Q: What does PBEsol+DMFT give for Ta2AgCo3Ni2 (Cmmm)?
A: The calculated band-gap energy is 0.00 eV.

Q: What does PET-OMat-S (machine-learned potential) give for AlCoV₂ (Immm, no. 71)?
A: The formation energy is -0.30 eV per atom.

Q: What does WC give for ZnAu₂Ba₂ (C2/m, no. 12) (+1.6% isotropic strain within the (001) plane)?
A: The D(E) averaged from about 0.2 eV below to about 0.2 eV above EF is 0.638 states/eV per atom.

Q: What does PET-OMat-S (machine-learned potential) give for MnFeIr2Co2Ga2 (P-4m2)?
A: The bulk modulus K is 189 GPa.

Q: What does vdW-DF-cx give for InMo₃O₉ (P6mm, no. 183)?
A: The net magnetic moment μ is 0.03 Bohr magnetons per atom.

Task: estimate the PET-OMAD-S (machine-learned potential) result for TiZrMo₂Si₄ (Pm, no. 6).
Answer: atomic volume 14.7 A^3/atom

Q: What does r2SCAN give for AgCu2S2O10 (C2/m) (-3% uniaxial strain along [010], other dimensions held)?
A: The energy relative to the unstrained structure is 3.468 meV atom⁻¹ and the uniaxial tensile stress (negative in compression) is -2.494 GPa.

Task: estimate the LAK result for SnHfSc (P4/nmm, no. 129).
Answer: D(E) averaged from about 0.2 eV below to about 0.2 eV above EF 0.566 states/eV per atom

Q: What does r2SCAN give for NbTaO₅ (Pm, no. 6) (+2.4% isotropic strain within the (001) plane)?
A: The maximum first-shell bond length around tantalum is 2.140 Å and the out-of-plane strain ε⊥ for the (001) orientation is -1.453 %.

Task: estimate the PBEsol result for Ga6TeSSe (Cm).
Answer: average Ga-site bond length (first coordination sphere) 2.919 Å

Task: estimate the LDA result for GaAuS₂ (I-42d, no. 122).
Answer: atomic volume 20.5 A^3/atom

Q: What does HSE06 give for RhCo7 (P-6m2)?
A: The net magnetic moment μ is 1.83 Bohr magnetons per atom.

Task: estimate the r2SCAN result for IrMnLiO₆ (P312, no. 149) (remark: doubtful).
Answer: atomic volume 10.6 A^3/atom

Task: estimate the PET-OMAD-S (machine-learned potential) result for Ag₂MgSiTe₄ (I-42m, no. 121) (-1.5% axial strain in the [110] direction).
Answer: energy relative to the unstrained structure 0.878 meV atom⁻¹ and uniaxial tensile stress (negative in compression) -0.575 GPa

Q: What does LAK give for SnCdS (P3m1, no. 156) (-1.2% isotropic strain within the (0001) plane)?
A: The D(E) averaged from about 0.2 eV below to about 0.2 eV above EF is 0.317 states/eV per atom and the average band velocity magnitude at EF is 7.485 10⁵ m/s.

Q: What does MS-B86bl give for Al₂Ga₄InSb₇ (R3m, no. 160) (remark: doubtful: it includes the strain energy of another functional's geometry)?
A: The formation energy is -0.13 eV per atom.

Q: What does MACE-MPA-0 (machine-learned potential) give for Co3Pd2Fe3 (P3m1)?
A: The elastic modulus C44 is 38.85 GPa, the ν_VRH is 0.359, the vL (polycrystal) is 4.917 km/s, the vt (polycrystal) is 2.304 km/s and the Debye temperature from elastic constants is 330.6 K.

Task: estimate the PBEsol result for Pt₂Sc₃Mg (P4/mmm, no. 123).
Answer: elastic modulus C33 98.24 GPa, elastic modulus C44 53.04 GPa, ν_VRH 0.293, vL (polycrystal) 4.293 km/s, vt (polycrystal) 2.323 km/s and Debye temperature from elastic constants 290.4 K

Q: What does LDA give for KCNS (Pbcm, no. 57)?
A: The effective mass of electrons is 0.79 m_e.

Q: What does optB88-vdW give for C2Cl4N3P (Cmcm) (remark: doubtful: it includes the strain energy of another functional's geometry)?
A: The formation energy is -0.28 eV per atom.

Q: What does vdW-DF2 give for In₂CuCo₂ (I4/mmm, no. 139) (+1.2% axial strain in the [100] direction)?
A: The D(E) averaged from about 0.2 eV below to about 0.2 eV above EF is 0.922 states/eV per atom, the spin polarization near EF is -61.54 % and the highest spin moment of any atom is 1.385 Bohr magnetons.

Q: What does r2SCAN+SOC give for Bi₂SnHf₆ (P-6, no. 174)?
A: The D(E) averaged from about 0.4 eV below to about 0.4 eV above EF is 0.603 states/eV per atom.

Task: estimate the r2SCAN result for In2Ga3P4Sb (Cm).
Answer: unit-cell parameter a 13.40 Å, cell length b 4.076 Å, unit-cell parameter c 9.979 Å, density 4.763 g cm⁻³, mean nearest-neighbour distance 2.426 Å and lattice parameter β (conventional cell) 118.9 degrees

Q: What does HSE06 give for NaYGe₂S₄ (P2/m, no. 10)?
A: The formation energy is -1.00 eV per atom.

Task: estimate the MACE-MPA-0 (machine-learned potential) result for Ti₃LiO₆ (Cm, no. 8).
Answer: formation energy -3.03 eV per atom

Q: What does vdW-DF2 give for CrSb3Se6S2 (C2/m)?
A: The D(E) averaged from about 0.4 eV below to about 0.4 eV above EF is 0.322 states/eV per atom, the spin polarization near EF is -2.03 % and the highest spin moment of any atom is 2.670 Bohr magnetons.

Task: estimate the PBEsol result for Pt₇Sb (Fm-3m, no. 225).
Answer: D(E) averaged from about 0.2 eV below to about 0.2 eV above EF 1.099 states/eV per atom

Q: What does r2SCAN give for FeSe₄ (C2/m, no. 12)?
A: The formation energy is -0.06 eV per atom.

Task: estimate the r2SCAN0 result for Ba2SnTe3 (P-3m1).
Answer: calculated Eg (direct) 2.788 eV

Task: estimate the PET-MAD-S 1.6 (machine-learned potential) result for SnPbGePAs (P1, no. 1).
Answer: bulk modulus K 45 GPa

In experiments on ScB12 (phase not stated) at ambient pressure, the band gap is 0 eV (a metal, no gap).
Task: estimate the SCAN result for cubic ScB₁₂ (external pressure of 3 GPa).
Answer: calculated band-gap energy 0.00 eV

When PtK2F6 (P-3m1) is measured, the volume is 14.81 Å³/atom (diffraction).
Task: estimate the LDA result for PtK₂F₆ (P-3m1, no. 164).
Answer: atomic volume 13.2 A^3/atom